Computed values

Crystal & Space group & Case & Method & Calculated energy gap [eV] & experiment \\
\hline
scandium selenide Sc₂Se₃ & R3̄c & - & DFT-LDA & 1.00 & Sc2Se3 (Fddd): band gap = 2.13 eV \\
ordered HgS₀.₄Se₀.₂Te₀.₄ & C2/m & - & HISS & 0.00 & - \\
Sc₆CoNi₃Zn₂ intermetallic & I4mm & biaxially strained by +0.8% in the (001) plane & r²SCAN & 0.00 & - \\
rhombohedral Sb₂Te₃ & R3̄m & sheared by +1.2% between the [11̄00] and [112̄0] axes & HISS+SOC & 0.00 & unstrained Sb2Te3 (rhombohedral, R-3m): band gap = 0.3 eV \\
GaAlIn₂N₃Sb & Pm & - & r2SCAN+SOC & 0.00 & - \\
B-V₂O₅ & - & biaxially strained by +4.5% in the (010) plane & HSE & 2.56 & unstrained V2O5 (orthorhombic alpha-V2O5, Pmmn): optical gap = 2.47 eV (powder, UV-Vis absorption) \\
TiGeO₄ & Cmmm & at 15 GPa & TPSSh & 2.40 & - \\
Re₃S₃Se₂Te & Cm & - & HSE06+D3(BJ) & 0.00 & - \\